CuGaI3Cl [P1] / HSE06 hybrid DFT / computed Eg (direct): 3.15 eV / computed Eg^SOC: 2.97 eV / computed lowest direct bandgap including spin-orbit interaction: 2.98 eV
tetragonal spinel CdMn2O4 / HSE06 hybrid DFT / computed Eg (direct): 2.98 eV
CaAg2SiTe4 [I-42m] / HSE06 hybrid DFT / computed Eg (direct): 2.04 eV / computed Eg^SOC: 1.85 eV / computed lowest direct bandgap including spin-orbit interaction: 1.85 eV
LiTaO3 [R-3c] / HSE06 hybrid DFT / computed Eg (direct): 4.87 eV / computed Eg^SOC: 4.73 eV / computed lowest direct bandgap including spin-orbit interaction: 4.73 eV [measured: LiTaO3 (R3c): smallest direct gap 4.9 eV (298 K), band gap 4.7 eV]
Rb2RhF5 [P4/mmm] / HSE06 hybrid DFT / computed Eg (direct): 2.76 eV / computed Eg^SOC: 2.60 eV
LiPSeS2 [C2/m] / r2SCAN meta-GGA / computed Eg (direct): 1.96 eV
CaSnO2S [P4mm] / r2SCAN meta-GGA / computed Eg (direct): 1.26 eV / computed Eg^SOC: 1.20 eV
Sr2PtBr8 [C2/m] / HSE06 hybrid DFT / computed Eg (direct): 2.35 eV / computed Eg^SOC: 2.14 eV / computed lowest direct bandgap including spin-orbit interaction: 2.33 eV
Ba4CePd3O12 [C2/m] / r2SCAN meta-GGA / computed Eg (direct): 2.09 eV
MnV2O6 [P-31m] / HSE06 hybrid DFT / computed Eg (direct): 1.69 eV [measured: MnV2O6 (C2/m): smallest direct gap 1.44 eV (powder, diffuse reflectance)]
HgCdSe2 [P-4m2] / HSE06 hybrid DFT / computed Eg (direct): 0.64 eV / computed Eg^SOC: 0.52 eV / computed lowest direct bandgap including spin-orbit interaction: 0.52 eV
Ce2OSe2 [Ibam] / HSE06 hybrid DFT / computed Eg (direct): 1.33 eV
SrEuHf2O6 [Cmmm] / HSE06 hybrid DFT / computed Eg (direct): 2.27 eV
Na3TiV2O6 [C2/m] / r2SCAN+U / computed Eg (direct): 0.83 eV
Zr3TiSe8 [R-3m] / HSE06 hybrid DFT / computed Eg (direct): 0.59 eV / computed Eg^SOC: 0.41 eV / computed lowest direct bandgap including spin-orbit interaction: 0.41 eV
Rb2NbI5Br [I4mm] / HSE06 hybrid DFT / computed Eg (direct): 1.42 eV